Simulation summary

Within HSE06@PBE, ordered Sn0.5Si0.5O2 (P2) (external pressure of 3 GPa) is found to have a theoretical band-gap energy of 3.8 eV. ordered Sc0.5Ga0.5BN2 (P-42m) was studied in DFT-PBEsol, where its density equals 4.481 g cm⁻³, its mean nearest-neighbour (NN) spacing equals 1.729 Å, its unit cell dimension a equals 3.999 Å, its c-axis length equals 4.457 Å and its average of the 4 shortest interatomic distances from the B site equals 1.646 Å. Mn3Co6Al2Sb (manganese cobalt aluminum antimonide) (P-3m1) was studied in DFT-PBEsol, where its magnetic moment equals 1.2 μ_B/atom. LaYO3 (lanthanum yttrium oxide) (P3m1) was studied in optB88-vdW, where its conduction-band effective mass equals 1.09 m0. Within DFT-PBE, Rb2MnTe2 (rubidium manganese telluride) (Ibam) (under biaxial strain of -2.25% in the (001) plane) is found to have a magnetic moment of 1.0 μ_B/atom. WTi3Si2Ge2 (Pmm2) was studied in PET-OMAD-S (machine-learned potential), where its average volume per atom equals 15 Å³/atom. TlAsF6 (R-3) was studied in DFT-r2SCAN, where its theoretical band-gap energy equals 5.4 eV. Within vdW-DF-cx, Li3SbO4 (I4/mmm) is found to have an average volume per atom of 10 Å³/atom. Measurements on Li3SbO4 (P2/c) find a volume of 9.49 Å³/atom (293 K, diffraction).